Simulation summary

Formula  Space group  System  Theory  Remark  Result  observed
MnPt$_3$Cu (001)  Cmcm  5.8 Å film  HSE12s  not the ground state  net moment 1.12 μB/atom  -
Sr2Ag4SbAs3  C222  Sn substituting for As (8-fold site), 1 in 9  r²SCAN+SOC  doubtful: it includes the strain energy of another functional's geometry  substitution energy 0.10 eV  -
Ta$_6$Ga$_5$  P6$_3$/mmc  point defect Cd$_\text{Ga}$ (next to 8 Ta), 1 in 20  TM  doubtful: it includes the strain energy of another functional's geometry  substitution energy 1.93 eV  -
Co$_2$Ni$_8$Zn  C2/m  -  DFT (r2SCAN)  -  net moment 0.80 μB/atom  -
CaIrAl$_5$Ga  P4mm  -  SCAN+rVV10  doubtful: it includes the strain energy of another functional's geometry  energy of formation -0.58 eV/atom  -
MgAg$_2$Cu (110)  Fm$\bar{3}$m  11.1 Å film  HSE12s  -  work function 4.20 eV  -
Ca$_2$Zn$_7$Al  P$\bar{4}$m2  point defect Ta$_\text{Ca}$, 1 in 8  DFT (r2SCAN)  -  substitution energy 2.59 eV  -
Zr$_7$C$_2$N$_5$  C2/m  point defect v$_\text{Zr}^{0}$ (site 4 of 4), 42-atom cell  DFT (r2SCAN)  -  mean outward shift of the defect site's first shell of neighbours 0.127 Å; largest shift of a host atom 0.128 Å  -
Ti$_3$Ir$_2$Ga$_3$  P$\bar{6}$2m  point defect Ti$_\text{Ga}^{0}$, 24-atom cell  r²SCAN+SOC  -  density of states within about 0.4 eV of the Fermi level 0.599 states/eV per atom  -
LiCNS (010)  Pnma  3.6 Å film  hybrid DFT (HSE06)  -  surface energy 0.03 J/m2  -
HfSe3  P21/m  Ce substituting for Hf, 1 in 8  DD-RSH-CAM  -  calculated widest gap near the Fermi level 1.302 eV; calculated gap between filled and empty levels 1.302 eV  undoped HfSe3 (P21/m): band gap = 1.02 eV
cubic niobium-tin  -  point defect Sr$_\text{Nb}$, 1 in 24  DFT (PBEsol)  -  substitution energy 2.84 eV  -
ScHfIrPd  F$\bar{4}$3m  -  PET-OMat-S (machine-learned potential)  -  energy of formation -0.92 eV/atom  -
In$_4$TeSe$_2$S  Pm  point defect Pb$_\text{In}$ (site 4 of 8), 1 in 16  r²SCAN+rVV10  doubtful: the moment doesn't fit the electron count, so bands are partly filled on this k-mesh  net spin moment of the cell 0.556 μB; largest spin moment on one atom 0.071 μB  -
MnCo$_2$Al  Fm$\bar{3}$m  point defect Pt$_\text{Co}$, 1 in 16  DFT (r2SCAN)  -  density of states within about 0.4 eV of the Fermi level 0.654 states/eV per atom; spin polarisation near the Fermi level 23.14 %; net spin moment of the cell 33.96 μB; largest spin moment on one atom 3.006 μB  -
Sc3Zr3FeBi2  P-62m  W substituting for Zr, 16.7% W  DFT (r2SCAN)  doubtful: the cells may differ in a second way, such as a distortion that only some of them made, so their differences needn't come from the stated change  mean distance from the doped site to its 2 nearest neighbours 2.339 Å  -
BiSb5SeTe8  Cm  sheet, 2 layers  rVV10  doubtful  electron affinity 4.64 eV  -
YAlN$_2$ (100)  Pna2$_1$  11.9 Å film  DFT (r2SCAN)  -  electron affinity 1.47 eV  -
BaNi$_2$Ge  P6$_3$/mmc  point defect Sn$_\text{Ge}$, 1 in 8  hybrid DFT (HSE06)  -  substitution energy 0.35 eV  -
orthorhombic perovskite strontium zirconate  Pnma  point defect In$_\text{Zr}$, 1 in 8  DFT (PBEsol)  -  net spin moment of the cell 1 μB; largest spin moment on one atom 0.104 μB  -
Y$_2$RuPt$_3$Ga$_4$  P$\bar{4}$m2  point defect Ru$_\text{Pt}^{0}$ (5-fold site), 40-atom cell  DFT (r2SCAN)  -  mean outward shift of the defect site's first shell of neighbours -0.026 Å; largest shift of a host atom 0.057 Å  -
Sc$_3$ZrO  Pm$\bar{3}$m  point defect v$_\text{Sc}^{0}$, 40-atom cell, from the pure elements  PET-OMAD-S (machine-learned potential)  -  defect formation energy 2.61 eV  -
Y$_3$Si  Pnma  -  DFT (PBEsol)  -  density of states within about 0.4 eV of the Fermi level 1.240 states/eV per atom  -
PbAt$_2$  R$\bar{3}$m  two-dimensional crystal, 2 layers  rVV10  -  cleavage energy 0.29 J/m2  -